Formula & Space group & System & Method & Remark & Result & experiment \\
\hline
monoclinic RaNp(PO$_4$)$_2$ & C2/c, no. 15 & - & r2SCAN shifted to the HSE06 gap & - & n$_∞$ 1.78; high-frequency dielectric constant ε$_∞$ 3.15; RI at 589 nm 1.80; long-wavelength Δn 0.036; birefringence (λ = 589 nm) 0.040; Abbe coefficient 51 & - \\
SnGe2Te2Se & Cmc21 & - & r2SCAN+rVV10 shifted to the HSE06 gap & - & RI at 589 nm (along a) 3.78; refractive index at 589 nm for light polarized along b 3.35; c-axis refractive index at 589 nm 6.80 & - \\
tetragonal Hf$_5$Ru$_4$In & P4/mmm, no. 123 & - & DFT-r2SCAN & - & unscreened plasma energy of the conduction electrons 2.95 eV; minimum principal-axis bare plasma energy ħω_p,min 2.63 eV; lowest plasmon energy 12.93 eV; solar absorptivity of the opaque material 45 %; luminous transmittance of a 10 nm thick film 20 %; spectral width of the hyperbolic regime 0.00 eV & - \\
tetragonal Rh$_3$Ga$_2$Al & P4/mmm, no. 123 & - & DFT-r2SCAN & - & ρλ along the worst axis 17.2 ×10⁻¹⁶ Ω m² & - \\
tetragonal Ba$_3$Sc$_2$S$_6$ & I4/mmm, no. 139 & - & r2SCAN+rVV10 shifted to the HSE06 gap & - & refractive index perpendicular to the c axis at 589 nm 2.48; c-axis refractive index at 589 nm 2.39 & - \\
monoclinic BaAu$_4$Ge$_2$ & C2/m, no. 12 & - & DFT-r2SCAN & - & Ba 5d PDOS at E$_F$ (states/eV/Ba atom) 0.24; Au 5d PDOS at E$_F$ (states/eV/Au atom) 0.053; Ge 4s PDOS at E$_F$ (states/eV/Ge atom) 0.047; Ge 4p PDOS at E$_F$ (states/eV/Ge atom) 0.29 & - \\
rhombohedral ZnSn$_4$Sb$_5$ & R3m, no. 160 & Sn-119 Mossbauer data & r2SCAN+rVV10 & - & mean IS (vs. CaSnO$_3$ or SnO$_2$) 2.42 mm/s & - \\
Ti4VB6 & Cmmm & - & DFT-r2SCAN & - & mean net atomic charge of Ti from Bader analysis 1.30 e; mean net atomic charge of V from Bader analysis 1.31 e; mean net atomic charge of B from Bader analysis -1.08 e & - \\
trigonal BaCuIO$_6$ & P312, no. 149 & - & DFT-r2SCAN & - & net magnetic moment μ 0.00 Bohr magnetons per atom & - \\
La2Ga3Ge2 & C2/m & - & DFT-r2SCAN & - & reflectivity for light of wavelength 450 nm 53 %; reflectivity for light of wavelength 550 nm 53 %; reflectivity for light of wavelength 633 nm 52 %; reflectivity for light of wavelength 650 nm 52 % & - \\
RbSm2Ag3Se5 & Cmcm & - & r2SCAN+rVV10 & 4f levels left out & energy above the ground-state hull 0.0 meV per atom; mass per unit volume 6.42 g/cm^3 & - \\
trigonal ordered KHgSb$_{0.5}$As$_{0.5}$ & P3m1, no. 156 & - & r2SCAN+rVV10 & - & formation energy per atom -0.43 eV/atom & - \\
monoclinic SbKrF$_7$ & P2$_1$/c, no. 14 & - & r2SCAN+rVV10 & - & V$_{zz}$ at the Sb nucleus 10.3 ×10²¹ V/m²; asymmetry parameter η of the Sb EFG tensor 0.11; Sb quadrupolar coupling constant C$_Q$ (absolute value) 136 MHz; maximum antimony nuclear quadrupole resonance (NQR) frequency 40.6 MHz; V$_{zz}$ at the Kr nucleus 170 ×10²¹ V/m²; asymmetry parameter η of the Kr EFG tensor 0.01 & - \\
BaSr2Ga4 & Immm & - & DFT-r2SCAN & - & V$_{zz}$ at the Ba nucleus -4.24 ×10²¹ V/m²; asymmetry parameter η of the Ba EFG tensor 0.60; Ba quadrupolar coupling constant C$_Q$ (absolute value) 24.2 MHz; maximum barium nuclear quadrupole resonance (NQR) frequency 12.8 MHz; V$_{zz}$ at the Sr nucleus 1.16 ×10²¹ V/m²; asymmetry parameter η of the Sr EFG tensor 0.39 & - \\
orthorhombic Mg$_2$NiIrGe$_2$ & Ibam, no. 72 & - & DFT-r2SCAN & - & nearest-neighbour Ni–Ge distance 2.43 Å; nearest-neighbour Ir–Ge distance 2.51 Å; nearest-neighbour Mg–Ge distance 2.75 Å & - \\
tetragonal Ba$_4$As$_2$O & I4mm, no. 107 & - & r2SCAN+rVV10 shifted to the HSE06 gap & - & n$_∞$ 2.75; high-frequency dielectric constant ε$_∞$ 7.57; RI at 589 nm 3.19; long-wavelength Δn 0.039; birefringence (λ = 589 nm) 0.231; direct optical absorption onset E$_{onset}$ at 1 μm⁻¹ 1.26 eV & - \\
KMo2O2F9 & P2/c & - & DFT-HSE06 & - & calculated bandgap energy 5.38 eV & - \\
VCrFeGe & F-43m & - & DFT-r2SCAN & - & V 3d PDOS per atom integrated over occupied states 3.9; vanadium 3d band centre (filled states only, Fermi level at zero) -2.61 eV; Cr 3d PDOS per atom integrated over occupied states 5.4; chromium 3d band centre (filled states only, Fermi level at zero) -2.16 eV; Fe 3d PDOS per atom integrated over occupied states 7.0; iron 3d band centre (filled states only, Fermi level at zero) -2.30 eV & - \\
orthorhombic TaMoRhPt & Pmmm, no. 47 & - & DFT-r2SCAN & - & DOS at E$_F$ with SOC 0.45 per eV per atom & - \\
triclinic C$_8$H$_8$ClN$_3$O$_5$Ru & P$\bar{1}$, no. 2 & - & r2SCAN+rVV10 & - & m* of holes at 2° from the a-axis 6.7 m_e; m* of holes at 2° from the c-axis 18 m_e & - \\
monoclinic YAt$_2$Br & C2/m, no. 12 & - & r2SCAN+rVV10 & - & average QTAIM atomic volume of Y 15.9 Å3; average QTAIM atomic volume of At 54.8 Å3; average QTAIM atomic volume of Br 41.4 Å3 & - \\
monoclinic Ca$_3$Au$_4$Zn$_2$ & C2/m, no. 12 & - & DFT-r2SCAN & - & mean net atomic charge of Ca from Bader analysis 1.44 e; mean net atomic charge of Au from Bader analysis -1.13 e; mean net atomic charge of Zn from Bader analysis 0.11 e & - \\
SrIn2Cl4 & C2/m & - & r2SCAN+rVV10 & - & cell volume per atom 32.1 Å3/atom & - \\
monoclinic PS & P2$_1$/c, no. 14 & - & r2SCAN+rVV10 & - & P 3p PDOS per atom integrated over occupied states 3.1; S 3p PDOS per atom integrated over occupied states 4.4; barycentre of the filled part of the S 3p band referenced to the valence band edge E$_v$ -3.16 eV & - \\
trigonal ordered W$_{0.5}$Mo$_{0.5}$Se$_2$ & P$\bar{3}$m1, no. 164 & - & GW (G0W0 from r2SCAN) & - & calculated bandgap energy 1.32 eV & W0.5Mo0.5Se2 (monolayer, P63/mmc): optical gap 1.63 eV (monolayer, 12 K, photoluminescence) \\
rhombohedral GdAuS$_2$ & R$\bar{3}$m, no. 166 & - & r2SCAN+rVV10 & - & formation energy per atom -1.41 eV/atom & - \\
cubic ZrRhIrIn & F$\bar{4}$3m, no. 216 & - & DFT-r2SCAN & - & wavelength of the dip in reflectivity 500 nm; reflectivity at the dip wavelength 38 % & - \\
orthorhombic ZrNb$_2$Al & Cmcm, no. 63 & - & DFT-r2SCAN & - & average QTAIM atomic volume of Zr 17.7 Å3; average QTAIM atomic volume of Nb 18.7 Å3; average QTAIM atomic volume of Al 21.0 Å3 & - \\
monoclinic C$_2$H$_8$Li$_2$N$_8$O$_8$ & C2/c, no. 15 & - & r2SCAN+rVV10 & - & ratio of bulk modulus to shear modulus 2.43; P-wave velocity V$_P$ 5.36 km/s; v$_t$ 2.76 km/s; mean acoustic wave velocity 3.09 km/s; Debye temperature 447 K; minimum lattice thermal conductivity 1.4 W m⁻¹ K⁻¹ & - \\
La2Ni4CuAs3 & P-4m2 & - & DFT-r2SCAN & - & shear modulus 52.9 GPa; Young's modulus (Y) 139 GPa; Poisson ratio (ν) 0.32; mass per unit volume 8.01 g/cm^3; bulk modulus B 127 GPa; universal anisotropy index A^U 0.36 & - \\
orthorhombic Pr$_3$Mn$_4$Sn$_4$ & Immm, no. 71 & - & DFT-r2SCAN & - & formation energy per atom -0.54 eV/atom & - \\
hexagonal Ca$_6$Sn$_2$P & P$\bar{6}$2m, no. 189 & - & DFT-r2SCAN & - & Sn 5s PDOS per atom integrated over occupied states 1.7; tin 5s band centre (filled states only, Fermi level at zero) -7.26 eV; Sn 5p PDOS per atom integrated over occupied states 4.4; tin 5p band centre (filled states only, Fermi level at zero) -1.76 eV; P 3p PDOS per atom integrated over occupied states 4.9; phosphorus 3p band centre (filled states only, Fermi level at zero) -3.27 eV & - \\